Simulation summary

## cubic pyrochlore lead pyrotantalate
PBE results
remark: doubtful: it includes the strain energy of another functional's geometry
E_form: -2.3 eV/atom

## ordered Sn₀.₂₅Ge₀.₇₅Se (C2/m)
r2SCAN+rVV10 results
remark: doubtful: it includes the strain energy of another functional's geometry
E_form: -0.2 eV/atom

## ordered Sn₀.₂₅Si₀.₇₅O₂ (C2), (001) biaxial strain, ε = +1%
PBE results
conduction-band effective mass: 0.81 m0

## MoNa₂O₆Ti (P4/mmm)
r2SCAN results
density of electronic states g(E) within roughly 0.2 eV on either side of the Fermi level: 0.076 states/eV per atom

## Pd2Ni2PtSi3 (Pm), on the lattice of Pd2Ni2GeSi3
PBEsol results
density of electronic states g(E) within roughly 0.2 eV on either side of the Fermi level: 0.509 states/eV per atom

## MnCoS (F-43m), at 6 GPa
LDA results
theoretical electronic band gap: 0.0 eV

## AgCuGaInO₄ (P3m1)
SevenNet-0 (machine-learned potential) results
E_form: -1.2 eV/atom

## F₆K₂NaW (Fm-3m)
WC results
density of electronic states g(E) within roughly 0.2 eV on either side of the Fermi level: 1.639 states/eV per atom

## MoO₉W₂ (Cmmm)
PET-MAD-S 1.6 (machine-learned potential) results
lowest q = 0 optical phonon frequency ν_opt (minus sign if imaginary): -354.5 cm⁻¹

## α-titanium, (0001) biaxial strain, ε = +2.4%
PET-MAD-S 1.6 (machine-learned potential) results
volume per atom: 18 A^3/atom
observed: unstrained Ti (P63/mmc): volume = 17.64 Å³/atom (diffraction)

## Ga₅N₆Sc (R3)
GFN1-xTB (tight binding) results
volume per atom: 12 A^3/atom

## WRuCuAl (Pmmm), at 5 GPa
r2SCAN results
density of electronic states g(E) within roughly 0.2 eV on either side of the Fermi level: 0.406 states/eV per atom
mean Fermi velocity ⟨v_F⟩: 5.622 10⁵ m/s

## PtSTe, sheet
PBEsol results
density of electronic states g(E) within roughly 0.2 eV on either side of the Fermi level: 1.139 states/eV per atom

## CoMnNi₆ (P4/mmm), +3% shear, axes [100] and [001]
MEAM (force field) results
strain energy per atom: 3.440 meV/atom
τ_shear: 3.305 GPa

## ordered MoS₁.₅Se₀.₅ (P-6m2)
PBE+D3(BJ) results
E_form: -0.9 eV/atom

## In₃O₆Y (R3)
LDA results
theoretical minimum direct band gap: 2.214 eV

## CaCo₂O₅Sr (Pmmm), (001) biaxial strain, ε = -1.6%
MACE-MPA-0 (machine-learned potential) results
volume per atom: 12 A^3/atom

## ordered Hg₀.₅Zn₀.₅S (P6₃mc), [1-100] axis strained by +2.25%, remaining dimensions unchanged
PBE results
remark: doubtful: the gap is so narrow that the bands may be inverted
hole effective mass m_h* harmonically averaged over directions: 0.135 m0

## AlIn₂N₅Y₂ (R-3m), (0001) biaxial strain, ε = +1%
PBEsol results
volume per atom: 13 A^3/atom

## Al₃Ga₃O₁₂W (R3)
HSE06@PBE results
theoretical electronic band gap: 4.9 eV

## GeHf₂O₈Zr (P2/m), -1.5% biaxial strain in (001), no Poisson relaxation
PBEsol results
conduction-band effective mass: 0.55 m0

## B₅InN₆ (P-62m), P = 4 GPa
r2SCAN+D3(BJ) results
a-axis lattice constant: 4.617 Å
lattice constant c: 6.167 Å
ρ_calc: 3.689 g/cm³
average nearest-neighbor distance ⟨d_NN⟩: 1.507 Å
min. B–1NN distance: 1.386 Å
first-shell B bond distance (max.): 1.541 Å

## ordered HgS₀.₅Se₀.₅ (P3m1), (0001) biaxial strain, ε = -3%
LDA results
volume per atom: 25 A^3/atom

## AsGaInP (Cm)
PBEsol results
remark: doubtful: the gap is so narrow that the bands may be crossed or inverted
theoretical minimum direct band gap: 0.136 eV

## ilmenite-type ZnTiO3 (R-3), +1.6% uniaxial strain along [11-20]
vdW-DF results
theoretical minimum direct band gap: 3.126 eV
observed: unstrained ZnTiO3 (R-3): band gap = 3.1 eV

## O₄TeZn (Pnma)
MACE-MPA-0 (machine-learned potential) results
volume per atom: 14 A^3/atom

## cubic Cl₃CsHg (Pm-3m)
PBE+D3(BJ) results
volume per atom: 30 A^3/atom
observed: volume = 32.20 Å³/atom (diffraction)

## Ti6InPb (P-6m2), -1% biaxial strain in the (11-20) plane
LDA results
theoretical electronic band gap: 0.0 eV

## alpha-cristobalite-like carbon dioxide
PBEsol results
a-axis lattice constant: 4.029 Å
lattice constant c: 5.596 Å
ρ_calc: 3.219 g/cm³
average nearest-neighbor distance ⟨d_NN⟩: 1.374 Å
min. O–1NN distance: 1.374 Å
first-shell O bond distance (max.): 1.417 Å
observed: CO2 (solid, Pa-3): density = 1.56 g/cm³ (solid)

## GeSe (germanium monoselenide), two-dimensional crystal
rVV10 results
theoretical minimum direct band gap: 1.214 eV

## YScTa2Ga4As4 (C222), +1% uniaxial strain along [100]
PBEsol results
a-axis lattice constant: 8.921 Å
unit-cell edge length b: 9.051 Å
lattice constant c: 5.143 Å
ρ_calc: 8.592 g/cm³
average nearest-neighbor distance ⟨d_NN⟩: 2.685 Å
min. Y–1NN distance: 2.765 Å

## OSnYb₃ (Pm-3m)
PBEsol results
volume per atom: 20 A^3/atom
observed: volume = 22.63 Å³/atom (diffraction)